Within r²SCAN, TaZrSc2N4 (P2/m) is found to have a volume of 11.3 Å³ per atom. Within r²SCAN, MoV2O8 (C2/m) is found to have a volume of 12.5 Å³ per atom. As measured, MoV2O8 (Cmm2) has a volume of 13.18 Å³/atom (diffraction). Within r²SCAN, Bi2GaMgPd8Mn4 (C2/m) is found to have a volume of 16.5 Å³ per atom. AlNi2Pd (P4/mmm) was studied in PET-OMat-S (machine-learned potential), where its volume equals 12.5 Å³ per atom. Within r²SCAN, Co2Ag2In3Sb3 (P3m1) (uniaxial [1-100] strain of -3.6%) is found to have a volume of 21.1 Å³ per atom. HfW2S5Te (P3m1) was studied in r2SCAN+D3(BJ), where its volume equals 20.3 Å³ per atom. C6Br3I3 (C2/c) was studied in rev-vdW-DF2, where its volume equals 24.5 Å³ per atom. Within GGA-PBEsol, TiCa2O4 (I4/mmm) is found to have a volume of 12.3 Å³ per atom. Within r²SCAN, Pb2Sn4MgCdTe8 (Fmmm) is found to have a volume of 31.7 Å³ per atom. Within r²SCAN, Ag5Mn (Cmmm) is found to have a volume of 17.1 Å³ per atom. Within r²SCAN, AlGa3N3As (Pm) is found to have a volume of 13.5 Å³ per atom. thallium antimony telluride (TlSbTe2) (R3m) was studied in PBE0, where its volume equals 34.3 Å³ per atom. When TlSbTe2 (R-3m) is measured, the volume is 32.93 Å³/atom (diffraction). Within GGA-PBEsol, Co3Fe2Mn2 (Cm) is found to have a volume of 10.7 Å³ per atom. Within r²SCAN, Pb3SSe2 (P-3m1) (-1.5% equibiaxial strain in (0001)) is found to have a volume of 28.1 Å³ per atom. Within MACE-MPA-0 (machine-learned potential), CoNi3Mn2 (P3m1) is found to have a volume of 11.1 Å³ per atom. Ag2Pd5Sb (I4/mmm) was studied in PET-MAD-S 1.6 (machine-learned potential), where its volume equals 16.1 Å³ per atom. Within AM05, ScNi2 (Fd-3m) is found to have a volume of 13.1 Å³ per atom. Measurements on it find a volume of 13.84 Å³/atom (diffraction). Ni2CoRu (Imm2) was studied in GGA-PBEsol, where its volume equals 11.3 Å³ per atom. Within r²SCAN, Mg5SSeTe3 (R3m) (uniaxial [1-100] strain of -1.2%) is found to have a volume of 29.6 Å³ per atom. Within PET-OMAD-S+D3(BJ) (machine-learned potential), C16H10HgN4S4 (C2) (-2.4% biaxial strain in the (001) plane) is found to have a volume of 11.1 Å³ per atom. When unstrained C16H10HgN4S4 (C2) is measured, the volume is 12.51 Å³/atom (105 K, diffraction). CoFe2Zn (P4mm) was studied in MACE-MPA-0 (machine-learned potential), where its volume equals 12.1 Å³ per atom. Within SevenNet-0 (machine-learned potential), PbTiSr2O6 (R-3) is found to have a volume of 13.7 Å³ per atom. AlCuNiSc (P-3m1) was studied in r²SCAN, where its volume equals 14.8 Å³ per atom. Ba2Li6In (P-3m1) was studied in DFT-LDA, where its volume equals 26.3 Å³ per atom.